Within r²SCAN, Al2As2GaSb [I-4m2, no. 119] (+0.75% [100] uniaxial strain) is found to have a unit-cell parameter c of 17.48 Å, a mass density of 4.365 g cm⁻³, a mean nearest-neighbour distance of 2.510 Å, a minimum first-shell coordination distance d_min of Al of 2.483 Å, a distance from Al to its farthest first-shell neighbor of 2.630 Å and a ⟨ε⊥⟩ of -0.179 %.
LiZnPO4 [I-4] was studied in r²SCAN, where its softest optical mode frequency at q = 0 (negative if unstable) equals 172.7 cm⁻¹.
Within PBEsol, LiF [Fm-3m] is found to have a V/N of 8 Å³/atom. Measurements on it find a volume of 8.17 Å³/atom (diffraction).
Within LDA, CdCo2NNi [P4/mmm, no. 123] (remark: doubtful: it includes the strain energy of another functional's geometry) is found to have an E_f of -0.1 eV atom⁻¹.
Lu2S3 [C2/c] was studied in r²SCAN, where its V/N equals 24 Å³/atom.
rutile lead dioxide ((100) in-plane biaxial strain of +2.4%) was studied in vdW-DF3-opt1 (remark: without LO-TO splitting), where its ω_max(Γ) equals 591 cm⁻¹. Measurements on unstrained PbO2 (P42/mnm) find a highest zone-centre phonon of 653 cm⁻¹ (Raman).
Hf3AgCu2 [P4/mmm] was studied in TM, where its E_f equals 0.0 eV atom⁻¹.
Within r²SCAN, CuGaSTe [I212121, no. 24] (same cell size and shape as CuAlSTe) is found to have a softest optical mode frequency at q = 0 (negative if unstable) of 59.42 cm⁻¹.